{"compound": "stannite-type Cu2HgSnSe4", "system": "under uniaxial strain of +1.5% in the [110] direction, other dimensions fixed", "experiment": "unstrained Cu2HgSnSe4 (stannite, I-42m): band gap = 0.17 eV (300 K, direct)", "method": "HSE06", "computed lowest direct bandgap [eV]": 0.280}
{"compound": "Mg3Zn2CdCl6", "space_group": "#12", "method": "PET-OMat-S (machine-learned potential)", "remark": "doubtful: the cell and its end members may not have kept one structure", "mixing enthalpy with respect to R-3m MgCdCl2 and R-3m MgZnCl2 [meV atom⁻¹]": -1.858}
{"compound": "PtTe5", "space_group": "#65", "method": "r2SCAN+rVV10", "density of states N(E) averaged over approximately EF ± 0.2 eV [states/eV per atom]": 0.279}
{"compound": "beta-Ge3N4", "space_group": "P63/m", "system": "at 15 GPa", "experiment": "Ge3N4 (Fd-3m) at ambient pressure: refractive index = 2.4 (Brillouin scattering combined with laser ultrasonics)", "method": "r2SCAN", "lowest optical-branch frequency at the BZ center (negative for an imaginary mode) [cm^-1]": 101.1, "one-third of the trace of the high-frequency dielectric tensor": 4.571, "direction-averaged n(0)": 2.138, "birefringence (ne − no)": 0.034}
{"compound": "YRhCuSi2", "space_group": "#119", "system": "in the YAuCuSi2 lattice", "method": "r2SCAN", "density of states N(E) averaged over approximately EF ± 0.2 eV [states/eV per atom]": 0.589, "ħω_p (directional average) [eV]": 4.765, "in-plane Drude plasma frequency [eV]": 4.157, "Drude plasma energy ħω_p along the c axis [eV]": 5.792, "directionally averaged resistivity–mean free path product [10⁻¹⁶ Ω m²]": 11.35, "basal-plane resistivity scaling figure of merit (ρ0λ) [10⁻¹⁶ Ω m²]": 14.29}
{"compound": "HfTa2Ti3N6", "space_group": "#187", "method": "PBEsol", "300 K lattice-scattering resistivity in the basal plane [micro-ohm cm]": 73.40, "electron-phonon coupling constant λ": 0.461, "conduction-electron mean free path at 300 K [nm]": 4.019}
{"compound": "NbTe2", "space_group": "P63/mmc", "method": "optB86b-vdW", "density of states N(E) averaged over approximately EF ± 0.4 eV [states/eV per atom]": 0.667}
{"compound": "YZrAl", "space_group": "#129", "method": "r2SCAN", "theoretical density [g/cc]": 4.589, "mean distance to the closest neighbouring atom [angstrom]": 3.026, "unit cell dimension a [angstrom]": 4.316, "unit-cell edge length c [angstrom]": 8.045, "average Zr-site bond length (8 nearest neighbors) [angstrom]": 3.011}
{"compound": "Co3Cu", "space_group": "I4/mmm", "method": "HSE03", "computed Eg [eV]": 0.0}
{"compound": "chalcopyrite CdGeP2", "space_group": "#122", "experiment": "volume = 22.15 Å³/atom (diffraction)", "method": "SCAN+rVV10", "average volume per atom [Å³/atom]": 22}
{"compound": "Be2CdZn2S5", "space_group": "#160", "system": "+1% equibiaxial strain in (11-20)", "method": "PBEsol", "computed lowest direct bandgap [eV]": 1.959}
{"compound": "Pd3Cu", "space_group": "Pmm2", "method": "EAM (force field)", "remark": "without LO-TO splitting", "maximum zone-center phonon frequency (no LO-TO splitting) [cm^-1]": 217}
{"compound": "Al5Ga", "space_group": "Cmmm", "method": "SG4", "average volume per atom [Å³/atom]": 16}
{"compound": "In5AlAs2Sb4", "space_group": "#156", "method": "MACE-MPA-0 (machine-learned potential)", "lowest optical-branch frequency at the BZ center (negative for an imaginary mode) [cm^-1]": 23.30}
{"compound": "Sr4Sb2O", "space_group": "#107", "system": "under uniaxial strain of +2% in the [001] direction, other dimensions fixed", "method": "PBEsol", "remark": "without LO-TO splitting", "maximum zone-center phonon frequency (no LO-TO splitting) [cm^-1]": 285}
{"compound": "YNi2P2", "space_group": "#164", "system": "in the ScNi2P2 lattice", "method": "WC", "density of states N(E) averaged over approximately EF ± 0.2 eV [states/eV per atom]": 0.681}
{"compound": "Cu3Au-type Mn3Ge", "method": "LDA", "lowest optical-branch frequency at the BZ center (negative for an imaginary mode) [cm^-1]": 174.7}
{"compound": "BaSrHf2O6", "space_group": "#44", "method": "LDA", "remark": "doubtful", "hole effective mass mh* harmonically averaged over directions [m₀]": 2.430}
{"compound": "Rh5Pt", "space_group": "#123", "system": "in the Pd5Pt lattice", "method": "r2SCAN", "lowest optical-branch frequency at the BZ center (negative for an imaginary mode) [cm^-1]": 71.76}
{"compound": "In4HfO8", "space_group": "C2/m", "method": "optB86b-vdW", "remark": "doubtful: it includes the strain energy of another functional's geometry", "ΔHf [eV per atom]": -2.1}
{"compound": "La2NCl", "space_group": "#166", "method": "HSE06", "Debye characteristic temperature from elastic data [K]": 295.1}
{"compound": "AgCuZnGeSe4", "space_group": "I-4", "method": "PBEsol", "ΔHf [eV per atom]": -0.3}
{"compound": "TaTiW2", "space_group": "#225", "method": "optB88-vdW", "compression modulus [GPa]": 221}
{"compound": "Na3SbS2Se2", "space_group": "#42", "method": "PET-OMAD-S (machine-learned potential)", "remark": "without LO-TO splitting", "maximum zone-center phonon frequency (no LO-TO splitting) [cm^-1]": 365}
{"compound": "BaCaZn2Ge2", "space_group": "#164", "method": "AM05", "density of states N(E) averaged over approximately EF ± 0.2 eV [states/eV per atom]": 0.192}
{"compound": "TaTiHf2Nb2Si4", "space_group": "#10", "method": "HSE03", "density of states N(E) averaged over approximately EF ± 0.4 eV [states/eV per atom]": 0.295, "mixing enthalpy with respect to P4/m TaTiNb4Si4 and P4/m TaTiHf4Si4 [meV atom⁻¹]": -5.330}
{"compound": "BaCaLa2Ir", "space_group": "P4/mmm", "method": "mBEEF", "density of states N(E) averaged over approximately EF ± 0.2 eV [states/eV per atom]": 0.758}
{"compound": "TaMoCo6", "space_group": "P4/mmm", "method": "LDA", "density of states N(E) averaged over approximately EF ± 0.2 eV [states/eV per atom]": 0.919}
{"compound": "DyCuP2", "space_group": "I-4m2", "method": "PBEsol", "ΔHf [eV per atom]": -0.9}
{"compound": "B2 PdAl", "method": "PBEsol", "density of states N(E) averaged over approximately EF ± 0.4 eV [states/eV per atom]": 0.322}
{"compound": "Ag2TeI4", "space_group": "#87", "system": "-1.6% equibiaxial strain in (100)", "method": "v2-sregTM", "computed Eg [eV]": 1.7}
{"compound": "CH2ClF", "space_group": "#4", "system": "pressure: 1 GPa", "method": "rVV10", "remark": "without LO-TO splitting", "maximum zone-center phonon frequency (no LO-TO splitting) [cm^-1]": 3137}